We ran DFT (PBEsol) on a 2H-aluminium nitride(11-20) slab (6.3-Å-thick slab) and found that its calculated band gap Eg is 2.78 eV. Measurements on bulk AlN (adamantine, P63mc) find a band gap of 6.2 eV (300 K).

We ran DFT (PBE) on a rutile germanium oxide(001) slab (7.3-Å-thick slab) and found that its calculated band gap Eg is 0.47 eV. As measured, bulk GeO2 (rutile, P42/mnm) has an optical gap of 5.35 eV (direct-allowed transition).

When LiAg3Mg2C4O12 (space group P1) is calculated with HSE06@PBE, the calculated band gap Eg is 3.65 eV.

When an In2Ga2AlSb5(11-20) slab (space group R3m) (9.0-Å-thick slab) is calculated with HSE06 hybrid DFT, the calculated band gap Eg is 1.26 eV.

We ran DFT (PBEsol) on a scandium monogermanide(110) slab (space group Cmcm) (11.1-Å-thick slab) and found that its calculated band gap Eg is 0.00 eV.

We ran DFT (PBE) on WTiNb2O8 (space group Pm) and found that its calculated band gap Eg is 0.00 eV.

When a zincblende Si0.5Sn0.5(110) slab (film thickness: 8.6 Å, termination: H) is calculated with HSE06@PBE, the calculated band gap Eg is 1.76 eV.

When a sheet of α-SnSe (space group Pnma) (2 layers) is calculated with HSE06@PBE, the calculated band gap Eg is 1.26 eV. When SnSe (alpha phase, Pnma) is measured, the band gap is 1.4 eV (few layers, film, 6 layers, 4.2 K, scanning tunneling spectroscopy).

We ran vdW-DF-cx on a cuprite dicopper oxide(111) slab (9.8-Å-thick slab) and found that its calculated band gap Eg is 0.57 eV. When bulk Cu2O (cubic, Pn-3m) is measured, the band gap is 2.17 eV (298 K).

We ran r2SCAN meta-GGA on a CuPt-ordered Al0.5Ga0.5As(11-20) slab (6.0-Å-thick slab) and found that its calculated band gap Eg is 0.50 eV.

When rocksalt lead monotelluride is calculated with GLLB-SC, the calculated band gap Eg is 1.51 eV. Experiment gives it a band gap of 0.32 eV (direct).

We ran HSE06@PBE on GaAlN2 (space group R3m) and found that its calculated band gap Eg is 3.80 eV.

We ran DFT (PBE) on a NbNiAl2(100) slab (space group I-4m2) (9.4-Å-thick slab) and found that its calculated band gap Eg is 0.00 eV.

We ran HSE06 hybrid DFT on BaPbTi2O6 (space group I4mm) and found that its calculated band gap Eg is 3.08 eV.

We ran HSE06@PBE on an ordered Si0.5Ge0.5(0001) slab (space group P-6m2) (film thickness: 19.4 Å, termination: H) and found that its calculated band gap Eg is 1.12 eV. In experiments on Si0.5Ge0.5 (alloy, amorphous), the optical gap is 1.43 eV (film, hydrogenated a-Si,Ge:H, about 50 at.% Ge, magnetron sputtered, Tauc plot).

When an ordered In0.5Al0.5Sb(11-20) slab (space group P3m1) (6.7-Å-thick slab) is calculated with DFT (PBEsol), the calculated band gap Eg is 0.46 eV.

When BN (space group P-6m2) is calculated with rVV10, the calculated band gap Eg is 4.32 eV. Experimentally, BN (P-6m2) has an optical gap of 6.04 eV (deep-UV cryogenic micro-photoluminescence of the exciton).

When CdCoC2O6 (space group R-3) is calculated with r2SCAN meta-GGA, the calculated band gap Eg is 1.55 eV.

We ran HSE06 hybrid DFT on a free-standing 2D crystal of BiInSe2Te (space group R3m) (3-layer stack) and found that its calculated band gap Eg is 0.72 eV.

When a cadmium germanium nitride(11-20) slab (space group P3m1) (9.8-Å-thick slab) is calculated with DFT (PBEsol) (remark: doubtful: the gap is so narrow that the bands may be crossed or inverted), the calculated band gap Eg is 0.11 eV.

We ran DFT-LDA on a free-standing 2D crystal of InTaS2Se2 (space group Pm) (thickness 1 layer) and found that its calculated band gap Eg is 0.23 eV.

We ran MS2 on a LiZn(110) slab (space group Pm-3m) (10.7-Å-thick slab) and found that its calculated band gap Eg is 0.00 eV.

We ran HSE06 hybrid DFT on osmium(IV) sulfide (space group Pnnm) and found that its calculated band gap Eg is 0.97 eV. Measurements on OsS2 (Pa-3) find an optical gap of 2.0 eV (298 K).

We ran PBE+D3(BJ) on ordered MoS0.75Te1.25 (space group Pm) and found that its calculated band gap Eg is 0.00 eV.

We ran PBE+D3(BJ) on a free-standing 2D crystal of Zr2TiS3Se3 (space group R3) (thickness 1 layer) and found that its calculated band gap Eg is 0.26 eV.

When a TiVCN(110) slab (space group P4/mmm) (10.4-Å-thick slab) is calculated with r²SCAN+rVV10, the calculated band gap Eg is 0.00 eV.

When zinc-blende AlAs (space group F-43m) is calculated with GW (G₀W₀@PBE), the calculated band gap Eg is 1.97 eV. In the lab, it shows a band gap of 2.16 eV (298 K).

We ran HSE06@PBE on a GaAl2N3(11-20) slab (space group P-3m1) (8.7-Å-thick slab) and found that its calculated band gap Eg is 1.71 eV. As measured, GaAl2N3 (alloy, P63mc) has a band gap of 4.87 eV (film, optical transmittance and reflectance).

We ran vdW-DF2 on AlB2P3 (space group Cmc21) and found that its calculated band gap Eg is 1.64 eV.

We ran HSEsol on an ordered Hg0.5Zn0.5S(11-20) slab (space group P3m1) (7.9-Å-thick slab) and found that its calculated band gap Eg is 2.48 eV.

When the (111) surface of AuGa2 (space group Fm-3m) (10.5 Å film) is calculated with DFT (PBEsol), the calculated band gap Eg is 0.00 eV. Experimentally, bulk AuGa2 (CaF2 type, Fm-3m) has a band gap of 0 eV (a metal, no gap).

We ran r²SCAN+rVV10 on a free-standing 2D crystal of vanadium(III) oxide bromide (space group Pmmn) (thickness 1 layer) and found that its calculated band gap Eg is 0.21 eV.